Calculations on zincblende BeSe (F-43m, No. 216) (-0.5% (001) biaxial strain) with DFT-LDA yield a calculated direct gap Eg,dir of 4.461 eV. When unstrained BeSe (zincblende, F-43m) is measured, the smallest direct gap is 5.5 eV (direct gap at zone centre).

Calculations on Lu4Te3SeS3 (C2, No. 5) with HSE yield a calculated direct gap Eg,dir of 2.132 eV.

Calculations on chalcopyrite AlAgS2 with HSE yield a calculated direct gap Eg,dir of 3.164 eV. In experiments on AlAgS2 (I-42d), the band gap is 3.13 eV (chalcopyrite).

With r²SCAN0, we obtain for Be4CsP3 (P4/mmm, No. 123) a calculated direct gap Eg,dir of 2.380 eV.

With r²SCAN0, we obtain for CsBi2F7 (Cmmm) (at 2.5 GPa) a calculated direct gap Eg,dir of 5.975 eV.

With r²SCAN, we obtain for GaAlSSe2 (Cc) a calculated direct gap Eg,dir of 2.721 eV.

With HSE, we obtain for Cu2Lu2Sr2Se3S3 (Cm, No. 8) (uniaxial strain ∥ [010]: +3%) a calculated direct gap Eg,dir of 2.386 eV.

With HSE, we obtain for Mg2CdHg4Se7 (R3m) a calculated direct gap Eg,dir of 0.579 eV.

With HSE, we obtain for Sn2Ge2Se3Te (Pm, No. 6) (uniaxial strain ∥ [010]: +1.5%) a calculated direct gap Eg,dir of 0.975 eV.

With r²SCAN, we obtain for GaAl4N2P3 (I-4m2) a calculated direct gap Eg,dir of 0.230 eV.

Calculations on Ca4N2ClI (P-6m2, No. 187) (uniaxially strained by -3% along [11-20], zero transverse strain) with evGW@r²SCAN yield a calculated direct gap Eg,dir of 4.227 eV.

Calculations on Ga2S3 (Imm2, No. 44) (+1% biaxial strain in (001), no Poisson relaxation) with TASK yield a calculated direct gap Eg,dir of 2.919 eV. Measurements on unstrained Ga2S3 (Cc) find a band gap of 3.2 eV.

With GGA-PBEsol, we obtain for Co4P4SeS3 (R3) (-1.2% biaxial strain in the (10-10) plane) a calculated direct gap Eg,dir of 1.317 eV.

With GGA-PBEsol, we obtain for wurtzite MgSe (P6_3mc, No. 186) (+2% (0001) biaxial strain) a calculated direct gap Eg,dir of 2.281 eV. When unstrained MgSe (zincblende, F-43m) is measured, the band gap is 4.0 eV.

With HSE, we obtain for BiCsS2 (R-3m, No. 166) a calculated direct gap Eg,dir of 2.390 eV. In the lab, BiCsS2 (β, CsSbS2 type, P21/c) shows a band gap of 1.43 eV.

Calculations on Al2GaInP4 (P-42m, No. 111) (uniaxial strain ∥ [001]: +2.4%) with HSE yield a calculated direct gap Eg,dir of 2.231 eV, a strain energy Es of 4.055 meV atom⁻¹ and a uniaxial tensile stress (negative in compression) of 2.153 GPa.

With HSE, we obtain for AuFr2Cl5 (P4/mmm, No. 123) (remark: doubtful: it relaxed to a cell whose proportions differ from the given one's by over 8%) a calculated direct gap Eg,dir of 1.371 eV, a GH of 3.10 GPa, a Hill Young's modulus EH of 8.36 GPa, a C11 of 21.64 GPa, a C12 of 1.96 GPa and a C13 of 3.26 GPa.

With B1WC, we obtain for Lu2CrO6 (I-42m) (on the lattice of Lu2MoO6) a calculated direct gap Eg,dir of 3.882 eV.

Calculations on SnCl3Br (Pmn2_1, No. 31) (at 1.5 GPa) with HSE06+D3 yield a calculated direct gap Eg,dir of 4.300 eV.

Calculations on Mg2CuInSe4 (I-42m) with HSE yield a calculated direct gap Eg,dir of 1.873 eV.

With rVV10, we obtain for HfLi2Cl6 (R-3, No. 148) a calculated direct gap Eg,dir of 4.014 eV.

With HSEsol, we obtain for 15R-ZnS (+4.5% biaxial strain in (0001), no Poisson relaxation) (remark: doubtful: a label or description may not fit the structure that was computed) a calculated direct gap Eg,dir of 2.811 eV. Experimentally, unstrained ZnS (zincblende, F-43m) has a band gap of 3.8 eV (direct).

With WC, we obtain for SrInAlTe4 (P4/nbm) a calculated direct gap Eg,dir of 0.993 eV.

Calculations on Ge3S4Se2 (C2/m, No. 12) with HSE06+D3(BJ) yield a calculated direct gap Eg,dir of 0.865 eV.

With HSE, we obtain for AlInMgO4 (R3m, No. 160) (uniaxially strained by +2% along [0001], zero transverse strain) a calculated direct gap Eg,dir of 4.380 eV.

Calculations on r-BN with DD-r²SCANH yield a calculated direct gap Eg,dir of 7.230 eV. Experimentally, BN (hexagonal (h-BN), P63/mmc) has a smallest direct gap of 6.45 eV (film, doped, 300 K, photocurrent excitation spectroscopy).

Calculations on YOBr (P4/nmm) (on the lattice of LaOBr) with HSE yield a calculated direct gap Eg,dir of 4.889 eV.

With AM05, we obtain for PtZrBa2O6 (Fm-3m, No. 225) a calculated direct gap Eg,dir of 1.432 eV.

With r²SCAN+D3(BJ), we obtain for InAl3AsSb3 (Amm2) a calculated direct gap Eg,dir of 0.770 eV.

Calculations on Mg2ZnI6 (C2/m) (on the lattice of Mg2CdI6) with HSE06+D3 yield a calculated direct gap Eg,dir of 3.555 eV.

Calculations on Zn3Cd3Te5Se (Cm, No. 8) with DFT-LDA yield a calculated direct gap Eg,dir of 0.546 eV.

Calculations on RbZnAuS2 (Cmme) with RS-DDH yield a calculated direct gap Eg,dir of 3.291 eV.